{"formula": "Ag2GeLi", "sg": "Fm-3m, No. 225", "xc": "GGA-PBE", "density [g/cm³]": 7.371, "mean distance to the nearest neighbour [Å]": 2.785, "lattice constant a [Å]": 6.432, "mean distance from the Ge site to its 8 nearest neighbours [Å]": 2.785, "lab value": "a = 6.326 Å (diffraction)"}